Crystal & Symmetry & System & Theory & Remark & Result & observed \\
\hline
B2 YAu & - & - & PET-OMAD-S (machine-learned potential) & - & Voigt–Reuss–Hill shear modulus 34.43 GPa; Young's modulus (Voigt–Reuss–Hill average) 91.50 GPa; elastic stiffness constant C11 129.0 GPa; elastic stiffness constant C12 69.13 GPa; elastic stiffness constant C44 37.79 GPa; ν_VRH 0.329 & - \\
AlCu & P63/mmc, #194 & - & EAM (force field) & doubtful: it relaxed to a cell whose proportions differ from the given one's by over 8% & Voigt–Reuss–Hill shear modulus 31.48 GPa; Young's modulus (Voigt–Reuss–Hill average) 85.31 GPa; elastic stiffness constant C11 135.6 GPa; elastic stiffness constant C12 82.84 GPa; elastic stiffness constant C13 68.23 GPa; elastic stiffness constant C33 175.6 GPa & AlCu (C2/m): Young's modulus = 155 GPa \\
WMoGe2Si2 & P4mm, #99 & - & MACE-MPA-0 (machine-learned potential) & - & Voigt–Reuss–Hill shear modulus 149.4 GPa; Young's modulus (Voigt–Reuss–Hill average) 359.9 GPa; elastic stiffness constant C11 391.2 GPa; elastic stiffness constant C12 136.3 GPa; elastic stiffness constant C13 94.75 GPa; elastic stiffness constant C33 396.2 GPa & - \\
blue gold (AuIn2) & - & - & PET-OMAD-S (machine-learned potential) & - & Voigt–Reuss–Hill shear modulus 15.23 GPa; Young's modulus (Voigt–Reuss–Hill average) 42.50 GPa; elastic stiffness constant C11 85.27 GPa; elastic stiffness constant C12 58.80 GPa; elastic stiffness constant C44 16.73 GPa; ν_VRH 0.395 & - \\
CuNiAl2 & Fm-3m, #225 & - & PET-OMAD-S (machine-learned potential) & - & Voigt–Reuss–Hill shear modulus 46.32 GPa; Young's modulus (Voigt–Reuss–Hill average) 125.2 GPa; elastic stiffness constant C11 158.5 GPa; elastic stiffness constant C12 131.3 GPa; elastic stiffness constant C44 98.47 GPa; ν_VRH 0.351 & - \\
ScInN2 & R-3m, #166 & - & PET-MAD-S 1.6 (machine-learned potential) & - & Voigt–Reuss–Hill shear modulus 114.6 GPa; Young's modulus (Voigt–Reuss–Hill average) 287.2 GPa; elastic stiffness constant C11 386.5 GPa; elastic stiffness constant C12 110.0 GPa; elastic stiffness constant C13 94.79 GPa; elastic stiffness constant C33 373.9 GPa & - \\
hexagonal diamond silicon & - & under biaxial strain of +2% in the (0001) plane & DFT (PBEsol) & - & Voigt–Reuss–Hill shear modulus 59.40 GPa; Young's modulus (Voigt–Reuss–Hill average) 143.2 GPa; elastic stiffness constant C11 168.0 GPa; elastic stiffness constant C12 40.94 GPa; elastic stiffness constant C13 28.47 GPa & unstrained Si (Fd-3m): shear modulus = 65 GPa (single crystal, approximate); unstrained Si (diamond, Fd-3m): Young's modulus = 160 GPa \\
Hf2TaC2N & P3m1, #156 & - & PET-OMAD-S (machine-learned potential) & - & Voigt–Reuss–Hill shear modulus 166.0 GPa; Young's modulus (Voigt–Reuss–Hill average) 410.9 GPa; elastic stiffness constant C11 474.4 GPa; elastic stiffness constant C12 139.5 GPa; elastic stiffness constant C13 171.3 GPa; elastic stiffness constant C33 433.5 GPa & - \\